PdF2 (space group Pa-3), (100) surface, slab: large | the study of adsorption in HSE06+D4 (starting from r2SCAN's structures) | CO adsorption energy (HSE06+D4) -1.34 eV
ordered CdIBr$_{0.5}$Cl$_{0.5}$ (010) (space group Cmc2$_1$, orthorhombic) | r2SCAN | surface formation energy 0.02 J/m²
Mo$_5$In$_2$O$_{10}$ (space group P$\bar{1}$, triclinic) | r2SCAN | G 74 GPa | Young modulus 194 GPa
BiOsHf$_2$ (space group P4/mmm, tetragonal) | r2SCAN | mean atomic volume 21.1 Å³ per atom
Ga$_2$Li$_2$Ge$_2$Si$_8$Se$_3$ (space group P$\bar{3}$m1, trigonal) | r2SCAN+rVV10 | crystallographic density D$_x$ 3.51 g/cm^3 | energy relative to competing phases 38 meV per atom | cohesive energy 4.14 eV per atom
brannerite-type thorium titanate | r2SCAN | crystallographic density D$_x$ 6.07 g/cm^3 | energy relative to competing phases 0 meV per atom | cohesive energy 7.21 eV per atom [lab value: density 6 g/cm³ (β, brannerite, single crystal, directly measured)]
IrRu$_7$B$_{16}$ (space group Imm2, orthorhombic), Ir as a dilute alloying solute | r2SCAN | impurity solution enthalpy -0.32 eV | dopant ΔH$_{sol}$ at saturation 0.21 eV | change in supercell volume induced by a single dopant atom 1.2 Å³ | solute-vacancy binding energy 0.54 eV
SrO2 (space group C2/c) | r2SCAN | mean atomic volume 14.6 Å³ per atom [lab value: SrO2 (I4/mmm): volume 13.76 Å³/atom (diffraction)]
LiNiVO4 (space group P4122) | r2SCAN+U | mean atomic volume 9.8 Å³ per atom
Sc$_2$SeS$_2$ (space group Immm, orthorhombic) | r2SCAN | crystallographic density D$_x$ 3.39 g/cm^3 | energy relative to competing phases 13 meV per atom | cohesive energy 5.41 eV per atom
ordered ReGa$_{0.5}$Al$_{0.5}$Si (100) (space group Pmma, orthorhombic) | r2SCAN | surface formation energy 2.25 J/m²
WCoN$_2$ (space group P6$_3$/mmc, hexagonal) | r2SCAN | maximum local magnetic moment 2.27 Bohr magnetons | μ_0M_s 0.00 T | energy gain of the FM state over the most stable alternative spin configuration -71 meV per magnetic atom
Cu$_4$Pt$_6$Ir$_5$ (0001) (space group P$\bar{3}$m1, trigonal), slab: large | RPBE | H adsorption energy (RPBE) -0.21 eV | RPBE-calculated adsorption energy E$_{ads}$ for OOH 4.46 eV | RPBE-calculated ΔE$_{ads}$(H) − ΔE$_{ads}$(OOH) -4.67 eV
PrLi$_2$BO$_4$ (space group I$\bar{4}$2m, tetragonal) | r2SCAN | G 76 GPa | Young modulus 197 GPa
Al$_3$CaTlSi$_5$O$_{16}$ (space group P$\bar{1}$, triclinic) | r2SCAN+rVV10 | G 31 GPa | Young modulus 79 GPa
ZrP2 (space group Pnma) | r2SCAN | net spin moment 0.00 μB per atom
ordered InTa$_{0.5}$Nb$_{0.5}$O$_3$ (space group Imm2, orthorhombic) | r2SCAN | ΔH$_f$ -2.37 eV per atom
Rb3Zn4InF12 (space group Im-3m) | r2SCAN+rVV10 | crystallographic density D$_x$ 5.23 g/cm^3 | energy relative to competing phases 18 meV per atom | cohesive energy 3.84 eV per atom
BiPS4 (space group Ibca) | r2SCAN+rVV10 | energy of the self-trapped hole level above the valence band maximum 1.02 eV | E$_{ST}$(h⁺) 0.22 eV
Ga$_7$TlBr$_8$Cl$_8$ (space group P1, triclinic) | rev-vdW-DF2 | crystallographic density D$_x$ 3.70 g/cm^3 | energy relative to competing phases 86 meV per atom
Mn$_8$BeCa$_7$Te$_8$O$_{48}$ (space group P1, triclinic) | r2SCAN+U | G 57 GPa | Young modulus 145 GPa
InSCl (space group F$\bar{4}$3m, cubic) | r2SCAN+rVV10 | net spin moment 0.00 μB per atom
Zr5TaNi6 (space group Amm2) | r2SCAN | G 38 GPa | Young modulus 107 GPa
Al$_2$SrC$_2$ (space group P$\bar{3}$m1, trigonal) | r2SCAN | bulk modulus B$_0$ 122 GPa
AuHg2 (space group Cmcm) | r2SCAN+D4 | net spin moment 0.00 μB per atom
Pd$_3$Ge (021) (space group Pnma, orthorhombic) | r2SCAN | work function Φ 4.71 eV
AlZnNi$_2$ (space group Fm$\bar{3}$m, cubic) | r2SCAN | crystallographic density D$_x$ 7.47 g/cm^3 | energy relative to competing phases 7 meV per atom | cohesive energy 4.05 eV per atom | density of states at the Fermi level 0.50 per eV per atom
Pt$_2$Te$_3$ (space group R$\bar{3}$, rhombohedral) | r2SCAN | net spin moment 0.00 μB per atom
ordered Ti$_{13}$Ta$_{1.5}$Nb$_{1.5}$N$_{16}$ (space group R3m, rhombohedral) | r2SCAN | crystallographic density D$_x$ 6.70 g/cm^3 | energy relative to competing phases 50 meV per atom | cohesive energy 6.75 eV per atom | density of states at the Fermi level 0.41 per eV per atom
Bi$_3$O$_4$F (space group I23, cubic) | PBEsol | mean atomic volume 16.6 Å³ per atom
GaAl3O6 (space group R3), ion: Cu, by: interstitial, directions: 1 | a search for hops corrected in HSE06 (with a learned potential, which alone relaxed some or all structures) | copper interstitial migration energy along the most favorable pathway (HSE06) 1.26 eV
Ir5Si4 (space group P-3m1) | r2SCAN | ΔH$_f$ -0.54 eV per atom